| Formula | Space group | System | Method | Remark | Result | experiment |
|---|---|---|---|---|---|---|
| In3ScY2Se6 | C2/m | In-site Cd (site 2 of 2), 1 in every 12 substituted | r2SCAN+rVV10 | doubtful: the moment doesn't fit the electron count, so bands are partly filled on this k-mesh | calculated largest eigenvalue gap in the neighborhood of the Fermi level 0.311 eV; calculated HOMO-LUMO energy gap ΔE_HL 0.000 eV | - |
| TaYN2 | P6_3/mmc | Y-site La, 1 in every 8 substituted | GGA-PBEsol | - | unit cell dimension a 3.163 Å; unit-cell edge length c 11.08 Å; mean dopant–neighbour distance over the 6 closest atoms 2.441 Å; relative change in volume per atom 1.439 % | - |
| Pd2YLa | P4/mmm | neutral Pd on the Y site, 32-atom supercell, elemental reference states | r²SCAN | doubtful | formation enthalpy 0.80 eV | - |
| PtPd3Al3Ge | R3 | In substituting for Pd, 1 in 12 | mBEEF | doubtful: it includes the strain energy of another functional's geometry | ΔE_sub 3.53 eV | - |
| AuLaCaGe | F-43m | neutral B interstitial defect, 32-atom supercell, elemental reference states | vdW-DF-cx | doubtful: it includes the strain energy of another functional's geometry | formation enthalpy 1.66 eV | - |
| VTiTa3C5 | R3m | neutral C vacancy defect (site 4 of 5), 40-site supercell | r2SCAN+SOC | doubtful: the cells may differ in a second way, such as a distortion that only some of them made, so their differences needn't come from the stated change | average DOS within approximately ±0.4 eV of the Fermi level 0.348 states/eV per atom | - |
| WMo3Nb4B4 | Cm | - | GGA-PBEsol | - | mean atomic volume 12.6 Å³/atom | - |
| SnFe2Ba3O9 | P4/mmm | Fe-site Al, 1 in every 4 substituted | GGA-PBEsol | - | average DOS within approximately ±0.4 eV of the Fermi level 0.165 states/eV per atom; spin polarisation of the electronic states near the Fermi level -15.00 %; total spin moment per cell 10.59 μB; maximum local spin moment 2.959 μB | - |
| RuNaO2 | Pnnm | - | MACE-MPA-0 (machine-learned potential) | doubtful: it relaxed to a cell whose proportions differ from the given one's by over 8% | mean atomic volume 12.1 Å³/atom | RuNaO2 (R-3m): volume 10.84 Å³/atom (diffraction) |
| InCuRhNb(110) surface | F-43m | 6.7 Å slab | vdW-DF3-opt2 | - | workfunction 4.64 eV | - |
| GaCdZn | P4/nmm | - | PET-MAD-S 1.6 (machine-learned potential) | - | mean atomic volume 18.5 Å³/atom | - |
| InSnSb | P63mc | (11-20) surface, 8.5 Å film | HISS | doubtful: it includes the strain energy of another functional's geometry | E_surf 0.40 J m⁻² | - |
| AgPdCa4 | P4/mmm | neutral Ag on the Pd site, 24-atom supercell, elemental reference states | HSE | doubtful: it includes the strain energy of another functional's geometry | formation enthalpy 1.47 eV | - |
| AlGaCu(100) surface | P4/nmm | 4.1 Å slab | HSE | - | calculated E_gap 0.00 eV | - |
| Y3Ag2In | P4/mmm | (110) surface, 7.6 Å film | GGA-PBEsol | - | calculated E_gap 0.00 eV | - |
| GaAgP2S6 | C2 | ultrathin sheet, number of layers: 2 | N12-SX | - | ionization potential 6.35 eV | - |
| 1T-tantalum disulfide | P-3m1 | Ta-site Y, 1 in every 9 substituted | optB86b-vdW | - | average DOS within approximately ±0.4 eV of the Fermi level 0.449 states/eV per atom | - |
| IrMg3O6 | R-3 | Ir-site Pt (site 2 of 2), 1 in every 4 substituted | GGA-PBEsol | not the ground state; doubtful: two programs disagree under PBEsol | ΔE_sub 1.10 eV | - |
| Pt2Sn2TiSe10 | P3m1 | Pt-site Nb (site 1 of 2), 1 in every 6 substituted | r2SCAN+rVV10 | - | unit cell dimension a 3.721 Å; unit-cell edge length c 29.75 Å; mean dopant–neighbour distance over the 6 closest atoms 2.647 Å; relative change in volume per atom 1.342 % | - |
| Y3CuAl3Si2 | P-62m | (10-10) surface, 5.9 Å film | GGA-PBEsol | - | workfunction 3.16 eV | - |
| Al3CuCo2 | P4/mmm | Cu-site Cd, 1 in every 4 substituted | r2SCAN+SOC | - | average DOS within approximately ±0.4 eV of the Fermi level 0.417 states/eV per atom | - |
| GaPd8Ge2 | Immm | - | r²SCAN | - | E_f -0.47 eV atom⁻¹ | - |
| ZrS | - | (100) film, about 9 Å thick | HSE | - | calculated E_gap 0.00 eV | - |
| ZrCaP(100) surface | P4/nmm | 6.2 Å slab | r²SCAN | - | average DOS within approximately ±0.2 eV of the Fermi level 0.843 states/eV per atom | - |